DFT results

- MgRhGa (P-62m): DFT (PBEsol) formation energy -0.5 eV per atom
- lead niobate (PbNb2O6) (C2/m): MACE-MPA-0 (machine-learned potential) atomic volume 16 Å3/atom [experiment: PbNb2O6 (R3m): volume 13.62 Å³/atom (diffraction)]